DFT results

formula; space group; measured; functional; volume [Å³/atom]
Mo₂Ru; No. 139; -; DFT (r2SCAN); 15.2
CaSi₂B₂O₈; No. 2; CaSi2B2O8 (Pnma): volume = 10.45 Å³/atom (298 K, diffraction); DFT (r2SCAN); 8.3
Sb₃Te₄; No. 166; -; vdW-DF-cx; 31.3
Sc5As4S; Immm; -; DFT (r2SCAN); 20.0
BaCuInS₃; No. 63; -; vdW-DF3-opt2; 21.8
Zn₃BeS₄; No. 160; -; r2SCANh; 18.3
Ca₄ZrN₃; No. 11; -; DFT (r2SCAN); 19.5
Cs₃KFeCrO₈; No. 156; -; r2SCAN+U; 20.2
Ag2InAlTe4; P2221; -; DFT (r2SCAN); 32.4
CaZn; No. 221; -; DFT-PBEsol; 23.6
ThRu4Sb12; Im-3; -; DFT (r2SCAN); 23.8
RuVO4; P-421m; -; DFT (r2SCAN); 10.0